Computed values

| formula | space group | system | theory | remark | result | experiment |
|---|---|---|---|---|---|---|
| cubic Ti$_{3}$Ir | Fm$\bar{3}$m, #225 | - | DFT-PBEsol | not the ground state | volume per atom 15.0 Å³ per atom | Ti3Ir (Pm-3n): volume 15.71 Å³/atom (diffraction) |
| monoclinic MnSnS$_{3}$ | P2$_{1}$/m, #11 | FM state | r2SCAN+rVV10 | - | net spin moment 0.91 μ_B/atom | - |
| trigonal ordered In$_{0.125}$Ga$_{0.875}$Se$_{0.625}$S$_{0.375}$ | P3m1, #156 | - | HSE06+D3 | - | computed direct band gap 1.957 eV | - |
| CdRuNi2C | P4/mmm | +4.5% uniaxial strain along [100] | hybrid DFT (HSE06) | - | computed band gap E$_{g}$ 0.00 eV | - |
| monoclinic Ta$_{3}$WAs$_{4}$ | Cm, #8 | - | TM | - | density of states N(E) averaged over approximately E$_{F}$ ± 0.4 eV 0.413 states/eV per atom | - |
| trigonal PtSn$_{4}$ | P3$_{1}$21, #152 | - | PET-OMat-S (machine-learned potential) | - | G$_{H}$ 19.55 GPa; polycrystalline Young's modulus (Hill) 52.89 GPa; C11 81.50 GPa; C12 49.36 GPa; C13 46.05 GPa; C33 92.39 GPa | - |
| Cd3ZnS2Te2 | P3m1 | - | DFT (r2SCAN) | - | formation energy from the elements -0.67 eV/atom | - |
| orthorhombic I | Cmce, #64 | - | HSE06+D3 | - | computed direct band gap 2.181 eV | band gap 1.3 eV |
| Ga2SiO5 | Cmcm | - | hybrid DFT (HSE06) | - | strong-absorption onset (α = 10 μm⁻¹) 6.497 eV; reflectance at 589 nm 7.832 %; index of refraction n for 589 nm light 1.777; extinction coefficient k at 589 nm 0.000; index of refraction n for 193 nm light 2.086; extinction coefficient k at 193 nm 0.133 | - |
| cubic CsRbNaYCl$_{6}$ | F$\bar{4}$3m, #216 | biaxial ε$_{∥}$ = -2.4%, (001) plane | DFT (LDA) | - | computed band gap E$_{g}$ 4.86 eV | - |
| orthorhombic NbW | Cmmm, #65 | - | DFT-PBEsol | - | volume per atom 16.4 Å³ per atom | - |
| tetragonal HfV$_{2}$WO$_{10}$ | P4, #75 | - | DFT-PBEsol | - | formation energy from the elements -2.48 eV/atom | - |
| monoclinic C$_{6}$H$_{2}$Cl$_{4}$ | P2$_{1}$/c, #14 | - | DFT (LDA) | doubtful: it includes the strain energy of another functional's geometry | formation energy from the elements -0.12 eV/atom | - |
| 2H-CuGaO$_{2}$ | - | - | DFT-PBEsol | - | mass per unit volume 6.271 g/cm3; average nearest-neighbor distance 1.882 Å; a-axis length 2.974 Å; c-axis length 11.43 Å; average Cu-site bond length (2 nearest neighbors) 1.845 Å | CuGaO2 (R-3m): density 6.034 g/cm³ (X-ray) |
| orthorhombic K$_{2}$HfHF$_{5}$ | Amm2, #38 | pressurized to 16 GPa | hybrid DFT (HSE06) | doubtful: two programs disagree under PBEsol | index of refraction n for 193 nm light 1.772 | - |
| trigonal ordered Ba$_{1.5}$Sr$_{0.5}$GeO$_{3}$ | P$\bar{3}$m1, #164 | biaxial ε$_{∥}$ = -2%, (10$\bar{1}$0) plane | DFT (r2SCAN) | - | volume per atom 18.3 Å³ per atom | - |
| orthorhombic SiSe$_{2}$ | - | biaxial ε$_{∥}$ = -3%, (001) plane | rev-vdW-DF2 | - | strain-induced change in total energy 5.692 meV/atom; mean in-plane stress σ$_{∥}$ (positive = tensile) -1.095 GPa | - |
| orthorhombic MoCo$_{5}$ | Cmmm, #65 | - | DFT (r2SCAN) | - | volume per atom 11.3 Å³ per atom | - |
| triclinic C$_{14}$H$_{14}$Cl$_{2}$N$_{2}$OZn | P$\bar{1}$, #2 | pressurized to 3 GPa | HSE06+D3(BJ) | doubtful | hole effective mass (harmonic mean over directions) 1.755 m₀ | - |
| orthorhombic Mo$_{3}$Co$_{3}$Ag$_{2}$ | Pmm2, #25 | - | hybrid DFT (HSE06) | doubtful | formation energy from the elements 0.52 eV/atom | - |
| monoclinic Rb$_{2}$ScSbS$_{4}$ | P2/m, #10 | - | hybrid DFT (HSE06) | - | volume per atom 25.9 Å³ per atom | - |
| rhombohedral Ti$_{2}$Si$_{5}$C$_{7}$ | R3m, #160 | biaxial ε$_{∥}$ = -2.25%, (0001) plane | DFT-PBEsol | - | hole effective mass (harmonic mean over directions) 0.856 m₀; strain-induced change in total energy 17.48 meV/atom; mean in-plane stress σ$_{∥}$ (positive = tensile) -11.62 GPa | - |
| delta′-Ti$_{2}$N | - | - | DFT (LDA) | - | density of states N(E) averaged over approximately E$_{F}$ ± 0.2 eV 0.405 states/eV per atom | - |
| hexagonal TaSn$_{2}$ | P6$_{4}$22, #181 | - | DFT-PBEsol | - | transverse wave speed c$_{T}$ in a polycrystalline solid 2.562 km s⁻¹; elastic Debye temperature θ$_{D}$ 311.2 K | - |
| triclinic C$_{8}$H$_{26}$B$_{2}$N$_{4}$ | P$\bar{1}$, #2 | - | r2SCAN+rVV10 | - | volume per atom 7.3 Å³ per atom | - |
| tetragonal MoRh$_{4}$Cu | I422, #97 | - | DFT (r2SCAN) | - | reflectance at 589 nm 62.04 %; extinction coefficient k at 193 nm 2.388 | - |
| trigonal NbSn$_{4}$S$_{6}$Se$_{4}$ | P3m1, #156 | - | DFT (LDA) | - | density of states N(E) averaged over approximately E$_{F}$ ± 0.4 eV 0.196 states/eV per atom | - |
| orthorhombic YZnAl | Imm2, #44 | - | DFT-PBEsol | - | volume per atom 19.9 Å³ per atom | - |
| trigonal BaRhSO$_{6}$ | P312, #149 | under +0.75% shear between [0001] and [11$\bar{2}$0] | N12 | - | density of states N(E) averaged over approximately E$_{F}$ ± 0.2 eV 0.418 states/eV per atom; spin polarisation near the Fermi level -66.60 %; largest local magnetic moment (spin contribution) 0.485 μ_B | - |
| tetragonal CuCdGe$_{2}$As$_{4}$ | I$\bar{4}$, #82 | - | DFT-PBEsol | - | formation energy from the elements 0.00 eV/atom | - |
| rhombohedral TlSbSe$_{2}$ | R$\bar{3}$m, #166 | - | PET-OMat-S (machine-learned potential) | - | volume per atom 29.4 Å³ per atom | TlSbSe2 (Cmmm): volume 28.21 Å³/atom (diffraction) |
| rhombohedral Lu$_{3}$Fe$_{2}$Co$_{6}$Ni | R$\bar{3}$m, #166 | in the Y$_{3}$Fe$_{2}$Co$_{6}$Ni lattice | DFT-PBEsol | - | density of states N(E) averaged over approximately E$_{F}$ ± 0.4 eV 1.232 states/eV per atom; spin polarisation near the Fermi level -49.81 %; largest local magnetic moment (spin contribution) 2.389 μ_B | - |